DFT results

DFT (PBE) predicts that Sr2TiRuO6 in P4/mmm has a formation energy of -2.50 eV/atom. DFT (PBEsol) gives ordered ZnIn0.5Al1.5O4 in R-3m, no. 166 (external pressure of 12 GPa) a hole mass (harmonic mean over directions) of 1.739 m_e. WC gives CaRh2 in Fd-3m a volume of 17.4 Å³/atom. As measured, unstrained Sr2MoO4 (I4/mmm) has a band gap of 0 eV (a metal, no gap). DFT (PBEsol) gives layered perovskite Sr2MoO4 in I4/mmm (-1.2% uniaxial strain along [110]) a computed band gap of 0.00 eV. GLLB-SC predicts that MgCdZnO3 in P3m1, no. 156 (ε = +1.5% along [1-100], all other strain components zero) (remark: doubtful) has a hole mass (harmonic mean over directions) of 1.256 m_e. PET-OMat-S (machine-learned potential) gives LaLuAl2O6 in I-42m, no. 121 ((001) plane strained biaxially by -0.75%) an energy relative to the unstrained cell of 1.163 meV/atom and a mean in-plane stress, positive in tension of -2.382 GPa. DFT (PBE) gives FeCoPd2B4 in Pm, no. 6 (remark: doubtful: it includes the strain energy of another functional's geometry) a formation energy of -0.17 eV/atom. DFT (PBE) predicts that Ir3CoAl6 in P3m1, no. 156 has a density of states within about 0.2 eV of the Fermi level of 0.578 states/eV per atom.